HSE06 gives an atomically thin sheet of tetradymite-type Sb₂SeTe₂ (layer count 3) an electron affinity (EA) of 4.4 eV.
optB88-vdW predicts that an atomically thin sheet of FeOCl [Pmmn, #59] (1-layer) (remark: not the ground state) has a formation enthalpy of -1.2 eV atom⁻¹.
SCAN gives a neutral Se-on-Sn antisite (next to 5 S and 1 Se) in Zr2Sn2S5Se3 [Cm] (24-atom cell, from the pure elements) (remark: doubtful: it includes the strain energy of another functional's geometry) an energy of formation of 2.0 eV.
Experiment gives SnO2 (rutile, P42/mnm) an ionisation energy of 8.5 eV. HSE06@PBE gives the (100) face of rutile SnO₂ [P4₂/mnm, #136] (thickness t = 9.7 Å) an IP of 9.4 eV.
r²SCAN predicts that the (100) surface of ZrGeTe [P4/nmm] (7.7 Å film) has a surface energy γ of 1.2 J m-2.
SevenNet-0 (machine-learned potential) predicts that IrNiCuAl3 [P4mm] (remark: doubtful: it relaxed to a cell whose proportions differ from the given one's by over 8%) has a modulus of rigidity (Hill average) of 23.59 GPa, a Hill-averaged Young's modulus of 67.19 GPa, an elastic tensor component C11 of 159.6 GPa, an elastic tensor component C12 of 143.8 GPa, an elastic tensor component C13 of 136.6 GPa and an elastic tensor component C33 of 175.2 GPa.
GGA-PBE predicts that a neutral scandium-site vacancy (site 2 of 2) in YSc₂AlN₄ (yttrium scandium aluminum nitride) [P2/m, #10] (relative to the pure elements, supercell of 32 atoms) (remark: doubtful: it includes the strain energy of another functional's geometry) has an energy of formation of 7.5 eV.
WC predicts that ZrPtSi₂ (zirconium platinum silicide) [Pmn2₁, #31] has an electronic DOS in a window of about ±0.2 eV centered on the Fermi energy of 0.284 states/eV per atom.